Li2PtSb (space group No. 216), Si_Sb, 1 in every 8 substituted / DFT-PBE / lattice constant a 6.309 Å / mean distance from the doped site to its 8 nearest neighbours 2.533 Å / change in volume per atom -2.135 %
CsRbGeF6 (110) (space group No. 216), 12.7 Å thick layer / DFT-PBE / surface energy 0.13 J/m2
ordered Sn0.5Si0.5O2 (space group No. 30) / DFT (r2SCAN) / volume 9.8 Å³/atom
orthorhombic lanthanum gallate (001), 11.0 Å thick layer / PBE+D3 / ionization energy 6.13 eV
ScBiSb2Te6 (space group Pm) / PBE+D3(BJ) / energy of formation -0.41 eV/atom
ordered Ga0.75Al0.25P0.5As0.5 (010) (space group No. 8), 5.9 Å thick layer / DFT-PBE / electron affinity 5.01 eV
MgCd2O3 (space group P3m1), (11-20) surface, 5.2 Å film / DFT (r2SCAN) / surface energy 1.01 J/m2
wolframite-type scandium tantalate (001), 10.3 Å thick layer / DFT-PBE / mean distance to the nearest neighbour 1.942 Å / distance between the film's outermost nuclei 9.413 Å / shortest distance between two atoms 1.849 Å
ordered SrSe0.5S0.5 (space group No. 123) / PET-OMAD-S+D3(BJ) (machine-learned potential) / elastic Debye temperature 295.2 K
Ge2Si (space group No. 156) / DFT-PBEsol / theoretical widest gap near the Fermi level 0.419 eV / theoretical gap between filled and empty levels 0.419 eV
L10 NiFe (space group No. 123) / DFT-PBE (remark: doubtful: it includes the strain energy of another functional's geometry) / energy of formation -0.05 eV/atom
NiAs-type BiNi (10-10), 3.6 Å thick layer / PW91 / density of states within about 0.2 eV of the Fermi level 1.281 states/eV per atom
B6P5N (space group No. 157) / PET-MAD-S 1.6 (machine-learned potential) / volume 10.6 Å³/atom
ordered In0.25Ga0.75N (space group No. 31) / DFT-PBEsol / theoretical widest gap near the Fermi level 1.004 eV / theoretical gap between filled and empty levels 1.004 eV; vs observed: In0.25Ga0.75N (alloy, wurtzite, P63mc): band gap 2.71 eV (film, spectroscopic ellipsometry)
Ti2Cu (space group I4/mmm), Hf substituting for Ti, 1 in 18 / optB88-vdW / density of states within about 0.4 eV of the Fermi level 0.837 states/eV per atom
quartz (silica) (space group No. 154) / DFT-PBEsol / volume 12.8 Å³/atom; vs observed: volume 12.55 Å³/atom (diffraction)